DFT results

NiMn (space group Amm2) | rev-vdW-DF2 | volume 11 Å^3/atom [observed: NiMn (P4/mmm): volume 11.89 Å³/atom (diffraction)]
HfTi2V3N6 (space group C2/m, No. 12), -1% uniaxial strain along [001] | r2SCAN meta-GGA | volume 9 Å^3/atom